vdW-DF-C09 gives Mo2O2I7Cl (P1) (remark: doubtful: the cell and its end members may not have kept one structure) an energy of mixing from MoOCl4 and MoOI4 in the I4 structure of 5.288 meV/atom.

r²SCAN+SOC gives a neutral P-on-Au antisite in La2Pd3AuP4 (P-4m2) (40-atom cell) a density of states within about 0.4 eV of the Fermi level of 0.337 states/eV per atom.

r²SCAN+SOC predicts that a (0 0 1)-oriented surface of Nb9Ta2 (C2/m) (t_film = 18.6 Å) has a density of states within about 0.2 eV of the Fermi level of 1.313 states/eV per atom.

PBEsol predicts that a (1 1 0)-oriented surface of AlFe3Si2 (P4/mmm) (t_film = 5.8 Å) has a net magnetic moment of 0.32 μB/atom.

mBEEF gives CoNiAgAl3 (I4/mmm) a formation energy of -0.51 eV/atom.

rSCAN predicts that a Te_S center (site 3 of 3) in ZnCd5S5Se (R3) (sublattice concentration 1/10) (remark: doubtful: it includes the strain energy of another functional's geometry) has a substitution energy of 0.85 eV.

r²SCAN gives a V_Cu⁰ center in BiCu2Sc2 (P4/mbm) (cell size N_atoms = 30) a density of states within about 0.4 eV of the Fermi level of 0.549 states/eV per atom.

r²SCAN predicts that a Sb_Pt center in tetragonal diplatinum silicide (Sb doping level: 12.5%) has a lattice constant a of 3.954 Å, a lattice constant c of 6.292 Å, a mean distance from the doped site to its 10 nearest neighbours of 2.818 Å and a change in volume per atom of 6.142 %.

r²SCAN gives a Sn_Sb center in AgFr5Sb2 (R-3m) (sublattice concentration 1/8) a lattice constant a of 6.641 Å, a lattice constant c of 30.97 Å, a mean distance from the doped site to its nearest neighbour of 2.703 Å and a change in volume per atom of 0.623 %.

WC predicts that a Se_As center in aluminum arsenide (AlAs) (P42/mnm) (sublattice concentration 1/16) (remark: doubtful: it includes the strain energy of another functional's geometry) has a substitution energy of 0.40 eV.

HISS predicts that a (1 0 0)-oriented surface of YHOSe (P21/m) (t_film = 10.3 Å) has an ionization energy of 6.07 eV.

HSE06 predicts that the (100) surface of TaCo4Al3 (I4/mmm) (10.2 Å film) has a net magnetic moment of 0.46 μB/atom.

r²SCAN predicts that the (100) surface of RbSnCl3 (P21/m) (22.0 Å film) has a surface energy of 0.13 J/m2.

OFR2 gives Sc2Ge2Se5 (Cm) a calculated smallest direct gap of 1.451 eV.

r²SCAN gives a (1 0 0)-oriented surface of MoHfV2O8 (Cmm2) (t_film = 9.8 Å) a work function of 5.22 eV.

HSE06 predicts that a Ga_Sn center (next to 4 S and 2 Te) in PtSn3S6Te2 (Cm) (sublattice concentration 1/12) (remark: doubtful: it includes the strain energy of another functional's geometry) has a substitution energy of 0.17 eV.

PBEsol+DMFT gives a V_P⁰ center in Ni4HfP2 (P42/mnm) (cell size N_atoms = 28) a largest lasting moment of a d shell in the paramagnet of 0.094 μB and a largest instantaneous moment of a d shell of 1.020 μB.

PBEsol predicts that an As_Ru center in B2 ruthenium aluminide (Pm-3m) (As doping level: 6.25%) has a density of states within about 0.4 eV of the Fermi level of 0.626 states/eV per atom.

PET-OMat-S (machine-learned potential) gives a (0 1 0)-oriented surface of Ni3PtSi4 (P21/m) (t_film = 6.8 Å) a surface energy of 1.46 J/m2.

GW (G0W0@r²SCAN) predicts that a Cd_Na center (site 2 of 2) in LiNa3I4 (Cmmm) (sublattice concentration 1/12) has a calculated widest gap near the Fermi level of 2.511 eV and a calculated gap between filled and empty levels of 1.580 eV.

PET-OMAD-S (machine-learned potential) gives an Ag_Zn center (5-fold site) in Zn3PtBa (I4mm) (sublattice concentration 1/15) a substitution energy of 0.07 eV.

PBEsol gives Ni2Ge (P-62m) a density of states within about 0.4 eV of the Fermi level of 0.509 states/eV per atom.

r²SCAN gives a neutral Ag vacancy in AgGeTaO5 (C2/c) (32-atom cell) a mean outward shift of the defect site's first shell of neighbours of 0.076 Å and a largest shift of a host atom of 0.219 Å.

r²SCAN predicts that a Se_Co⁰ center in PdCo4Se8 (I-4m2) (26-site supercell, all Δμ = 0 relative to the elemental phases) has a formation energy of 1.99 eV.

PBEsol predicts that a neutral Al-on-Sc antisite (site 3 of 3) in Sc3InAl2N6 (Cm) (36-atom cell) has a calculated widest gap near the Fermi level of 1.370 eV and a calculated gap between filled and empty levels of 1.370 eV.

r²SCAN predicts that WMoAgLaO8 (I-4) has a volume of 14.0 Å³/atom.

PBEsol+D3 predicts that AlCdAsSe (R3m) (remark: doubtful: it includes the strain energy of another functional's geometry) has a formation energy of -0.50 eV/atom.

PBEsol predicts that a thin film exposing the (101) face of Au3Zr2Mg (thickness ≈ 12 Å, indexed as {301} in the underlying tetragonal cell) has a lattice constant a of 3.109 Å, a lattice constant b of 11.84 Å, a mean distance to the nearest neighbour of 2.825 Å and a height between the outermost atoms of 10.96 Å.

r²SCAN predicts that a (1 0 0)-oriented surface of InCuAg2S4 (I-4) (t_film = 8.4 Å) has a surface energy of 0.43 J/m2.

PBEsol predicts that L21 InAg2Dy has a lattice constant a of 6.902 Å. Measurements on it find a = 6.91 Å (diffraction).

r²SCAN predicts that rhombohedral antimony (remark: doubtful: the k-mesh, or the interpolation on it, may be too coarse) has a density of states within about 0.4 eV of the Fermi level of 0.131 states/eV per atom.

SCAN+rVV10 gives an In_Cd center (next to 1 S and 3 Te) in Cd3S2Te (P63mc) (sublattice concentration 1/18) a calculated gap between filled and empty levels of 0.000 eV.